First-principles data

Calculations on SrCaSn2O6 (strontium calcium tin oxide) in Fm-3m with MACE-MPA-0 (machine-learned potential) yield a VRH shear modulus G of 84.65 GPa, an E_VRH of 212.8 GPa, a largest normal-mode wavenumber at the simulation cell's Brillouin-zone center of 799.0 cm-1, a polycrystalline Poisson's ratio ν (Hill average) of 0.257, a longitudinal sound velocity vl (polycrystalline) of 6.793 km/s and a S-wave velocity of the polycrystalline material of 3.887 km/s.

With r²SCAN+D3(BJ), we obtain for a sheet of WMoS4 in Pmmn (2 layers) an average nearest-neighbour interatomic distance of 2.401 Å, a height difference Δz between the highest and lowest atoms of 9.323 Å and a mean layer spacing of 6.206 Å.

With PET-OMAD-S (machine-learned potential), we obtain for the (100) face of HgS2SeZn2 in Imm2 (7.9 Å thick layer) a γ_surf of 0.33 J/m².

With DFT (PBEsol), we obtain for a neutral Si interstitial in TaSi4C5 in P3m1 (40-atom cell, from the pure elements) (remark: doubtful: it includes the strain energy of another functional's geometry) an energy of formation of 2.30 eV.

Calculations on the (110) face of Br2Cl4Cs2Ti in Imm2 (6.0 Å thick layer) with DFT (PBE) yield a conduction band minimum below the vacuum level of 4.39 eV.

With DFT (PBEsol), we obtain for the (11-20) face of MnHgTe2 (manganese mercury telluride) in R3m (4.5 Å thick layer) (remark: not the ground state) a conduction band minimum below the vacuum level of 4.36 eV.

With optB86b-vdW, we obtain for the (11-20) face of CNTaTi in R3m (9.2 Å thick layer) (remark: doubtful: it includes the strain energy of another functional's geometry) a γ_surf of 3.32 J/m².

With revPBE+D3(BJ), we obtain for the (110) surface of C in Fd-3m (10.1 Å film, hydrogen-capped) a valence band maximum below the vacuum level of 2.98 eV.

Calculations on a slab model of the (11-20) surface of Ba-Sn compound BaSn5 (around 8 angstroms thick, outermost tin swapped out for germanium) with DFT (PBEsol) (remark: doubtful) yield a density of states N(E) averaged over approximately EF ± 0.2 eV of 0.774 states/eV per atom.

With DFT (PBEsol), we obtain for AsClMg2 in P3m1 (at a (0001) biaxial strain of -1.2%, indices referred to the ordered structure's axes) a cell length a of 3.984 Å and a lattice constant c of 6.539 Å.

With HSE06+D3(BJ)-ATM, we obtain for the (100) face of In4GaAs5 (indium gallium arsenide) in Imm2 (8.6 Å thick layer) a computed bandgap of 1.42 eV. In experiments on In0.8Ga0.2As (alloy, zinc blende, F-43m), the band gap is 0.51 eV (film, 300 K, photoluminescence).

Calculations on W substituting for Ti in HfZrTiN3 in P3m1 (1 in 4) with MACE-MPA-0 (machine-learned potential) yield an energy of substitution of 3.11 eV.

With r2SCAN meta-GGA, we obtain for the (100) surface of PaSb2 in P4/nmm (4.3 Å film) an average nearest-neighbour interatomic distance of 3.045 Å, a height difference between the highest and lowest nuclei in the film of 3.328 Å and a smallest interatomic separation of 2.992 Å.

Calculations on a neutral antimony vacancy in Ag3Sb (silver antimonide) in Pmmn (32-site supercell, μ_Ag at the Ag-rich limit) with DFT (PBE) yield an energy of formation of 0.85 eV.

With DFT (PBE), we obtain for the (10-10) face of ZrTa2C3 (zirconium tantalum carbide) in P-3m1 (11.1 Å thick layer) an average nearest-neighbour interatomic distance of 2.124 Å, a height difference between the highest and lowest nuclei in the film of 9.867 Å and a smallest interatomic separation of 1.997 Å.

With revTPSS, we obtain for a two-dimensional structure of As2SSe2 a conduction band minimum below the vacuum level of 3.67 eV.

With DFT (PBEsol), we obtain for the (100) face of CGe2Si in Pmn21 (4.6 Å thick layer) a density of states N(E) averaged over approximately EF ± 0.2 eV of 0.436 states/eV per atom.

Calculations on a neutral C interstitial in alpha-Zr in P63/mmc (36-atom cell) with DFT (PBEsol) yield a maximum atomic displacement in the host lattice of 0.029 Å.

Calculations on Nb substituting for Mo in TiMoS2Te2 in P-6m2 (11.1% Nb) with PBE+D3(BJ) yield a density of states N(E) averaged over approximately EF ± 0.4 eV of 0.646 states/eV per atom, a degree of spin polarisation around EF of 10.26 %, a total spin magnetic moment of the cell of 2.034 μB and a maximum local spin moment of 0.205 μB.

Calculations on the (110) face of zincblende hafnium(IV) carbide (14.3 Å thick layer) with revTPSS yield a valence band maximum below the vacuum level of 3.10 eV.

Calculations on the (001) face of anosovite-type tritantalum pentanitride (15.5 Å thick layer) with DFT (PBE) yield an average nearest-neighbour interatomic distance of 1.978 Å, a height difference between the highest and lowest nuclei in the film of 14.32 Å and a smallest interatomic separation of 1.857 Å.

With DFT (PBEsol), we obtain for the (001) face of CoPtSi2 (cobalt platinum silicide) in P21 (14.1 Å thick layer) a density of states N(E) averaged over approximately EF ± 0.2 eV of 0.343 states/eV per atom.

Calculations on Bi4SSe5 in C2/m with PBE+D3(BJ) yield a mean layer spacing of 9.431 Å.

With PW91, we obtain for the (010) face of gold sesquioxide in Fdd2 (13.0 Å thick layer) a valence band maximum below the vacuum level of 6.48 eV.